DFT results

CdMnS2 in C2/m by PBE => hole effective mass mh* harmonically averaged over directions 0.518 mₑ, maximum spin magnetic moment on a single atom 4.240 Bohr magnetons
half-Heusler yttrium platinum antimonide by PBEsol => volume 23.1 A^3/atom; vs experimental value: volume 23.05 Å³/atom (diffraction)
TaSi4C5 in Cm by PET-OMat-S (machine-learned potential) => ΔEf -0.11 eV/atom
NiCu2Ru in P4/mmm by PBE => volume 12.4 A^3/atom
LuPb2VO6 in P4/mmm by PBEsol => ΔEf -2.04 eV/atom
rock-salt caesium bromide in Fm-3m by MACE-MPA-0 (machine-learned potential) => volume 49.4 A^3/atom
cubic perovskite BaMoO3 in Pm-3m by PBE => B0 175 GPa
hafnium titanate in P-4m2, under an applied pressure of 6 GPa by HSE06 => computed lowest direct bandgap 3.977 eV
GaAlN2 in P3m1 by PBEsol => Hill-averaged shear modulus GH 112.9 GPa, Young's modulus E in the Hill approximation 284.2 GPa, C11 363.2 GPa, C12 132.6 GPa, C13 97.75 GPa
molybdenum mononitride in P-62m by PW91 => volume 11.0 A^3/atom; vs experimental value: MoN (P63mc): volume 10.01 Å³/atom (diffraction)
Ir3NiSi4 in Pm by SCAN => N(E) within ~0.2 eV of EF 0.229 states/eV per atom
TiSn2S3Se3, two-dimensional (2D) nanosheet, +1% uniaxial strain along the shortest lattice vector, other dimensions fixed by WC (remark: doubtful) => electron work function 6.00 eV
NbMo2VS8 in P-6m2 by SevenNet-l3i5 (machine-learned potential) (remark: doubtful: it includes the strain energy of another functional's geometry) => ΔEf -0.88 eV/atom
TiW in Cmmm by PBE (remark: without LO-TO splitting) => ω_max(Γ) 230 cm^-1
Ca4As2S in P3m1 by HSE06 => computed energy band gap 0.00 eV
Fe5Ni2 in C2/m by EAM (force field) => volume 11.1 A^3/atom
CsTlTiCl6 in P3m1 by PBEsol => lowest zone-center optical phonon frequency (negative if imaginary) 21.29 cm^-1, mean clamped-ion dielectric constant 3.947, long-wavelength refractive index n∞ averaged over polarisation directions 1.987
Hf2NbTiO8 in P-42m, +0.8% [001] uniaxial strain by MACE-MPA-0 (machine-learned potential) => energy relative to the unstrained structure 0.790 meV/atom, σ_uniaxial (tensile > 0) 2.898 GPa
B13P2 in R-3m, under an applied pressure of 8 GPa by r²SCAN => volume 8.6 A^3/atom
BaB6 in Pm-3m by PBEsol => volume 10.9 A^3/atom; vs experimental value: volume 11.11 Å³/atom (diffraction)
Cs3TaO8 in I-42m, (110) in-plane biaxial strain of +3% by r²SCAN => energy relative to the unstrained structure 3.187 meV/atom, average in-plane stress (tensile positive) 1.052 GPa
PbBi in P-6m2 by rSCAN => N(E) within ~0.2 eV of EF 0.551 states/eV per atom, mean Fermi velocity ⟨vF⟩ 11.53 10⁵ m/s, relative total energy (Cmmm phase taken as zero) 4.18 meV/atom
Sc3NiC4 in Immm by PBE => ΔEf -0.50 eV/atom
Hf3Zr2N5 in R-3m, +2% [1-100] uniaxial strain by PET-OMAD-S (machine-learned potential) => volume 11.6 A^3/atom